Simulation summary

[BLYP] Pb2TeO5 in P-1, neutral Te-on-Pb antisite (site 2 of 2), 32-atom cell, from the pure elements (remark: doubtful: it includes the strain energy of another functional's geometry): formation energy = 0.2 eV
[HSE06] Pd2In3 in P-3m1, #164, Ti_{In} defect (6-fold site), substitution level 1/18: density of states within about 0.4 eV of the Fermi level = 0.292 states/eV per atom
[HSE06] InWO4F in C2/m, neutral O vacancy (site 1 of 3), 42-atom cell (remark: doubtful: the result may have an error that comes from the set-up or the analysis): mean outward shift of the defect site's first shell of neighbours = -0.248 Å
[PBEsol] chalcopyrite ZnSnAs2 in I-42d, Se substituting for Zn, 1 in 10 (remark: doubtful): substitution energy = 2.0 eV
[r2SCAN] ordered Sb2Se1.5Te1.5, Si_{Sb} defect (site 2 of 4) in a sheet, substitution level 1/8 (remark: doubtful): ionization potential = 4.9 eV
[PBEsol] Ag2SnSe3 in Fdd2, #43, Na_{Ag} defect (site 1 of 3), substitution level 1/8: substitution energy = -1.5 eV
[HSE06] ZrVGe(001) in I4/mmm, #139, 21.6 Å slab: theoretical band gap = 0.0 eV
[PBEsol] Pb2HgS3(010) in C2/m, #12, 14.8 Å slab: ionization potential = 4.6 eV
[PET-OMat-S (machine-learned potential)] Ru4Ir3RhCo2 in C2: shear modulus (Hill average) = 170.9 GPa, Young's modulus (Hill average) = 423.2 GPa, highest zone-centre vibration of the computed cell = 231.7 cm⁻¹, energy of mixing from Ru2Rh2Co and Ru2Ir2Co in the Immm structure = -3.433 meV/atom, Poisson's ratio (Hill average) = 0.238, longitudinal speed of sound in a polycrystal = 5.790 km/s
[PBEsol+DMFT] Ag3CuF8 in R-3m, #166, Ag_{i}^0 defect, supercell of 24 atoms: largest lasting moment of a d shell in the paramagnet = 0.858 μB, largest instantaneous moment of a d shell = 0.970 μB
[LDA] Zr2Co3Si4 in Cmce, #64 (remark: doubtful: it includes the strain energy of another functional's geometry): formation energy = -0.8 eV/atom
[HSE06] α-P3N5 in C2/c, As substituting for N (site 2 of 3), 1 in 20: theoretical widest gap near the Fermi level = 4.468 eV, theoretical gap between filled and empty levels = 4.468 eV [measured: P3N5 (amorphous): optical gap 5.1 eV (film, approximate value)]
[rev-vdW-DF2] δ-GaSe in P63mc: volume = 25 Å³/atom [measured: volume 24.41 Å³/atom (diffraction)]
[PBEsol] Mn2ZrGe2, film, in (100) orientation,, ≈8-Å-thick layer with the outermost Mn substituted by Ni, indices in the ordered crystal's lattice basis: density of states within about 0.2 eV of the Fermi level = 0.947 states/eV per atom, spin polarisation near the Fermi level = 2.99 %, largest spin moment on one atom = 2.037 μB
[HSE06] Sr5O4 in I4/m, #87, Ca_{Sr} defect (5-fold site), substitution level 1/20: theoretical widest gap near the Fermi level = 2.457 eV, theoretical gap between filled and empty levels = 0.563 eV
[r2SCAN] Hg2CuTi-type Mn2CoGa, Ru_{Co} defect, substitution level 1/8 (remark: doubtful): substitution energy = -0.3 eV
[rMS-RPBEl] TiTaMnIr(110) in F-43m, #216, 4.3 Å slab (remark: doubtful): work function = 4.3 eV
[SOGGA] Hg2AsCl2 in C2/m, #12, V_{Hg}^0 defect (next to 1 As and 1 Cl), vs. pure elements, 40 atoms/cell (remark: doubtful: it includes the strain energy of another functional's geometry): formation energy = 2.9 eV
[HSE06] Pb2SnSeTe2(11-20) in P3m1, #156, 8.9 Å slab: theoretical band gap = 1.3 eV
[SevenNet-0 (machine-learned potential)] marcasite FeS2 in Pnnm, (100) surface, 11.0 Å film: surface energy = 1.8 J/m2
[r2SCAN+D3(BJ)] Zr2NbSnS6Te2 in Cm, #8: formation energy = -1.1 eV/atom
[r2SCAN+rVV10] Mo2Ir3Co3 in Pm, #6, Ir_{Co}^0 defect (site 1 of 3), supercell of 32 atoms: density of states within about 0.4 eV of the Fermi level = 0.584 states/eV per atom, spin polarisation near the Fermi level = 9.10 %, net spin moment of the cell = 13.13 μB, largest spin moment on one atom = 1.480 μB
[LDA] ZrSnO4(100) in I-4m2, #119, 7.9 Å slab (remark: doubtful: it includes the strain energy of another functional's geometry): surface energy = 1.2 J/m2
[r2SCAN] Ca4Bi2AsPO12 in Cm (remark: doubtful: two programs disagree under PBEsol): hole mass (harmonic mean over directions) = 6.989 m_e
[optPBE-vdW] LuHOSe(100) in P21/m, #11, 10.1 Å slab: theoretical smallest direct gap = 2.531 eV
[SG4] La3Ag3In in P-1, neutral B interstitial, 28-atom cell: density of states within about 0.4 eV of the Fermi level = 1.001 states/eV per atom
[r2SCAN] Y8GaSb3Te4 in R-3m, #166: lattice constant a = 8.719 Å, lattice constant c = 21.45 Å
[r2SCAN+D3(BJ)] ordered Hf0.6Zr0.4S1.2Te0.8 in Cm, #8, isolated sheet, 1 monolayer: cleavage energy = 0.3 J/m2
[r2SCAN] K2RuBr6(001) in C2/m, #12, 11.8 Å slab: electron affinity = 5.4 eV
[LDA] CaSbF6(10-10) in R-3, #148, 8.7 Å slab: theoretical band gap = 0.0 eV
[r2SCAN] Ti5Pt3 in P63/mcm, #193, Pt_{Ti}^0 defect (15-fold site), supercell of 32 atoms: density of states within about 0.4 eV of the Fermi level = 0.964 states/eV per atom
[HSE06] MgFe2 in Fd-3m, #227, V_{Mg}^0 defect, supercell of 24 atoms: density of states within about 0.4 eV of the Fermi level = 0.492 states/eV per atom, spin polarisation near the Fermi level = -42.27 %, net spin moment of the cell = 44.37 μB, largest spin moment on one atom = 3.020 μB